With rMS-RPBEl, we obtain for ordered In<sub>0.5</sub>Al<sub>0.25</sub>Ga<sub>0.25</sub>P<sub>0.5</sub>As<sub>0.5</sub> in Ima2, #46 a theoretical band gap of 0.91 eV.
Calculations on NbSi<sub>5</sub>C<sub>6</sub> in P-4m2, #115 with r2SCAN yield an elastic constant C33 of 374.1 GPa, an elastic constant C44 of 134.8 GPa, a Poisson's ratio (Hill average) of 0.254, a longitudinal speed of sound in a polycrystal of 10.04 km/s, a transverse speed of sound in a polycrystal of 5.768 km/s and an elastic Debye temperature of 858.0 K.
With r2SCAN+D3(BJ), we obtain for P<sub>4</sub>SO<sub>6</sub> in P2<sub>1</sub>/c, #14 (at 3 GPa) a hole mass (harmonic mean over directions) of 0.678 m_e.
With WC, we obtain for CaAgSe<sub>2</sub> in P4/mmm, #123 (remark: without LO-TO splitting) a highest zone-center phonon of 254 cm⁻¹.
Calculations on HfVMo<sub>2</sub>N<sub>4</sub> in P3m1, #156 ((0001) in-plane biaxial strain of -0.5%) with r2SCAN yield a volume of 10.0 Å³ per atom.
With r2SCAN, we obtain for SrHg<sub>2</sub>Ga<sub>2</sub> in P4/nmm, #129 a lattice constant a of 4.562 Å, a lattice constant c of 11.44 Å, a density of 8.765 g/cm³, a mean distance to the nearest neighbour of 2.850 Å, a shortest distance from Ga to its first shell of neighbours of 2.633 Å and a longest distance from Ga to its first shell of neighbours of 2.762 Å.
Calculations on ordered Ba<sub>3</sub>Si<sub>0.5</sub>Ge<sub>0.5</sub>O in P4/mmm, #123 with r2SCAN yield an elastic constant C44 of 25.97 GPa, a Poisson's ratio (Hill average) of 0.232, a longitudinal speed of sound in a polycrystal of 3.947 km/s, a transverse speed of sound in a polycrystal of 2.333 km/s and an elastic Debye temperature of 245.2 K.
With SevenNet-0 (machine-learned potential), we obtain for La<sub>2</sub>ScAlO<sub>6</sub> in R-3, #148 a formation energy of -3.44 eV per atom.
With r2SCAN, we obtain for AgCuHgSnS<sub>4</sub> in I-4, #82 a volume of 22.9 Å³ per atom.
Calculations on C<sub>2</sub>HgN<sub>2</sub>Se<sub>2</sub> in P2<sub>1</sub>/c, #14 with DD-RSH-CAM yield a theoretical band gap of 4.17 eV.
With PBEsol, we obtain for VGa2 in P6222 a lowest optical phonon at the zone centre (negative if imaginary) of 33.81 cm⁻¹.
Calculations on Al2BGaInP5 in No. 8 with vdW-DF2 yield an electron effective mass of 0.38 electron masses.
Calculations on Hg2Zn5S7 in I-4m2 with HSE06 yield a theoretical smallest direct gap of 1.744 eV, a shear modulus (Hill average) of 28.24 GPa, a Young's modulus (Hill average) of 74.70 GPa, an elastic constant C11 of 114.3 GPa, an elastic constant C12 of 35.03 GPa and an elastic constant C13 of 59.24 GPa.
With LDA, we obtain for ordered ScSe<sub>0.2</sub>S<sub>0.8</sub> in Immm, #71 a volume of 17.0 Å³ per atom.
With PBEsol, we obtain for Hf<sub>2</sub>CN in C2/m, #12 (at 3 GPa) a reflectance at 589 nm of 35.88 %, a refractive index at 589 nm of 1.222, an extinction coefficient at 589 nm of 1.639, a refractive index at 193 nm of 2.462 and an extinction coefficient at 193 nm of 2.025.
With PBEsol, we obtain for LaZn<sub>3</sub>Al in I4mm, #107 (ε_[110] = +0.8%, uniaxial) a volume of 19.2 Å³ per atom.
With rVV10, we obtain for HfZr3Se12 in Cm (+1.5% uniaxial strain along [010]) (remark: doubtful: the gap is so narrow that the bands may be inverted) a hole mass (harmonic mean over directions) of 0.433 m_e.
With PBEsol, we obtain for Sr<sub>3</sub>SiO in Pnma, #62 ((001) in-plane biaxial strain of +2.4%) an electron effective mass of 0.15 electron masses.
Calculations on PdS<sub>5</sub> in C2/m, #12 with r2SCAN (remark: doubtful: it relaxed to a cell whose proportions differ from the given one's by over 8%) yield a hole mass (harmonic mean over directions) of 0.275 m_e, a shear modulus (Hill average) of 15.50 GPa, a Young's modulus (Hill average) of 38.99 GPa, a Poisson's ratio (Hill average) of 0.258 and a longitudinal speed of sound in a polycrystal of 3.671 km/s.
With PBEsol+SOC, we obtain for UCu<sub>2</sub> in Cmcm, #63 a density of states within about 0.2 eV of the Fermi level of 1.786 states/eV per atom, a largest spin moment on one atom of 1.919 μB and a largest orbital moment on one atom, in size of 1.573 μB.
With GW (G0W0 from HSE06), we obtain for Al<sub>2</sub>SeSCl<sub>2</sub> in Pm, #6 (+2.4% uniaxial deformation along [010], cell otherwise fixed) an onset of strong absorption (10 per μm) of 6.598 eV, a reflectance at 589 nm of 9.389 %, a refractive index at 589 nm of 1.884, an extinction coefficient at 589 nm of 0.000, a refractive index at 193 nm of 2.481 and an extinction coefficient at 193 nm of 0.074.
With r2SCAN, we obtain for NiAs-type BaO in P63/mmc (at 4 GPa) (remark: doubtful: two programs disagree under PBEsol) a hole mass (harmonic mean over directions) of 1.102 m_e.
With PET-MAD-S 1.6 (machine-learned potential), we obtain for SnZn4Se5 in I-4m2 a lowest optical phonon at the zone centre (negative if imaginary) of -33.05 cm⁻¹.
Calculations on MnPd2Al4 in R-3m with PET-OMat-S (machine-learned potential) yield an elastic constant C44 of 48.13 GPa, a Poisson's ratio (Hill average) of 0.306, a longitudinal speed of sound in a polycrystal of 5.728 km/s, a transverse speed of sound in a polycrystal of 3.028 km/s and an elastic Debye temperature of 406.6 K.
With r2SCAN, we obtain for NpS<sub>2</sub> in P4/nmm, #129 a volume of 20.8 Å³ per atom.
With HSE06+D3(BJ), we obtain for ordered In<sub>0.875</sub>Ga<sub>0.125</sub>Se<sub>0.5</sub>S<sub>0.5</sub> in P3m1, #156 ((0001) in-plane biaxial strain of -3%) a theoretical band gap of 1.94 eV.
With SCAN, we obtain for TiPt<sub>2</sub>SSe<sub>5</sub> in P3m1, #156 ((0001) in-plane biaxial strain of +3%) a density of states within about 0.2 eV of the Fermi level of 0.211 states/eV per atom.
In the lab, BaCu2Se2 (Pnma) shows an optical gap of 1.8 eV (roughly, at room temperature, by optical transmission and diffuse reflectance, on a polycrystal). With PBEsol, we obtain for orthorhombic BaCu<sub>2</sub>Se<sub>2</sub> ((001) in-plane biaxial strain of +2.4%) a theoretical band gap of 0.52 eV.
Calculations on In<sub>3</sub>ScO<sub>6</sub> in R-3, #148 (constrained to the Y<sub>3</sub>ScO<sub>6</sub> lattice) with r2SCAN yield a theoretical smallest direct gap of 2.123 eV.
Calculations on Hf<sub>2</sub>TaZrS<sub>8</sub> in P3m1, #156 with r2SCAN+rVV10 yield a lattice constant a of 3.576 Å, a lattice constant c of 23.53 Å, a density of 5.644 g/cm³ and a mean distance to the nearest neighbour of 2.529 Å.
With PBEsol, we obtain for UGeS in I4/mmm a transverse speed of sound in a polycrystal of 2.746 km/s and an elastic Debye temperature of 341.1 K.
With PET-OMat-S (machine-learned potential), we obtain for RuIrCuZn in F-43m a formation energy of 0.16 eV per atom.